Simulation summary

Compound; Symmetry; Case; Method; Result; measured
PbV3CdO9; Cc, No. 9; -; r2SCAN meta-GGA; calculated gap between filled and empty bands at the mesh's k-points, which can be wider than the band gap (0 if under 0.1 eV) 0.59 eV; -
MgSnO2; Imma; -2.4% uniaxial strain along [010]; PBE+D3(BJ); calculated smallest direct gap 1.826 eV; -
h-boron nitride; P63/mmc, No. 194; uniaxial [0001] strain of -1.6%; DFT-LDA; calculated smallest direct gap 3.337 eV; BN (hexagonal (layered), P63/mmc): smallest direct gap 6.42 eV (film, 300 K, photocurrent excitation spectroscopy)
ordered In0.4Ga0.6P; R3m, No. 160; -; PET-MAD-S 1.6 (machine-learned potential); lowest optical phonon at the zone centre (negative if imaginary) 44.58 cm⁻¹; -
AgCuNi2; F-43m, No. 216; -; DFT-LDA; calculated band gap 0.0 eV; -
Al4GaScN6; Cm, No. 8; -; PET-OMAD-S+D3(BJ) (machine-learned potential); "shear modulus (Hill average) 87.26 GPa; Young's modulus (Hill average) 226.8 GPa; Poisson's ratio (Hill average) 0.299; longitudinal speed of sound in a polycrystal 8.883 km/s; transverse speed of sound in a polycrystal 4.752 km/s; elastic Debye temperature 711.0 K"; -
ordered Hf0.5Zr0.5SiO4; I-4m2, No. 119; ε_biax = -4.5% in the (110) plane, all other strains zero; DFT (PBE); hole mass (harmonic mean over directions) 2.191 m_e; -
antifluorite Na2Se; Fm-3m; -; DFT-LDA; bulk modulus 29 GPa; -
SrPdZnGe2; I-4m2; +3% uniaxial strain along [100], other dimensions held; DFT (PBEsol); calculated band gap 0.0 eV; -
ordered MoS0.25Se0.25Te1.5; P3m1, No. 156; +0.8% (0001) biaxial strain; HSE06 hybrid DFT; calculated smallest direct gap 0.533 eV; -
AgAl; R-3m, No. 166; constrained to the AlCu lattice; DFT (PBEsol); "mean distance to the nearest neighbour 2.582 Å; mean distance from the Ag site to its 12 nearest neighbours 2.665 Å"; -
AlAuPt10P2; Pmmm, No. 47; +2.25% (001) biaxial strain; DFT (PBE); "energy relative to the unstrained cell 8.042 meV/atom; mean in-plane stress, positive in tension 3.312 GPa"; -
Sn2HfSiO8; Cmm2, No. 35; uniaxial [010] strain of -0.75%; SevenNet-l3i5+D3(BJ) (machine-learned potential); volume 11 Å³/atom; -
MgZnO2; P3m1; -1% uniaxial strain along [1-100]; DFT (PBE); "lowest optical phonon at the zone centre (negative if imaginary) 128.5 cm⁻¹; mean electronic relative permittivity 3.764"; -
LaBiAl2O6; R32; -; MACE-MPA-0 (machine-learned potential); volume 11 Å³/atom; -
HfTi2BaO6; R3, No. 146; -; PET-OMat-S (machine-learned potential); "elastic constant C44 39.85 GPa; Poisson's ratio (Hill average) 0.332; longitudinal speed of sound in a polycrystal 5.665 km/s; transverse speed of sound in a polycrystal 2.842 km/s; elastic Debye temperature 405.5 K"; -